First-principles data

compound & space group & system & experiment & theory & computed smallest direct gap [eV] \\
\hline
As₅Ga₄In(100) & I4̄m2 & thickness t = 4.1 Å & Ga0.8In0.2As (alloy, F-43m): band gap = 1.13 eV (film, 300 K, direct, epitaxial single crystal on (100) GaAs, n = 1e17 to 1e18 cm-3, electroreflectance) & HISS+SOC & 2.254 \\
anatase O₂Ti(101) & - & thickness t = 3.5 Å & bulk O2Ti (anatase, I41/amd): smallest direct gap = 3.98 eV (experiment quoted from earlier work) & HSE06 hybrid DFT & 5.127 \\
LaO₄V & P4/nbm & - & - & HISS & 4.873 \\
Hg₃STe₂(100) & Cmc2₁ & thickness t = 20.0 Å & - & HSE03 & 0.638 \\
Sb₂Zn₃(100) & P1̄ & thickness t = 16.9 Å & - & DFT (PBEsol) & 0.400 \\
CaHfO3 & R-3 & (11-20) surface, 11.0 Å film & - & AM05 & 4.122 \\
LaI3 & Cmcm & sheet, 2 layers & - & HISS & 3.162 \\
O₄TaY(110) & I4₁md & thickness t = 4.9 Å & bulk O4TaY (C2/c): band gap = 5.0 eV (transmittance) & DFT (PBEsol) & 4.349 \\
zinc-blende PoZn(110) & - & thickness t = 15.5 Å & - & HISS & 1.413 \\
AlAsIn₄P₄(100) & I4̄m2 & thickness t = 8.3 Å & - & DFT (PBEsol) & 1.201 \\
Ag2AlBO4 & I-4 & - & - & HSE12s & 3.235 \\
AuLaS₂(010) & C2/m & thickness t = 9.2 Å & - & HSE06 hybrid DFT & 2.783 \\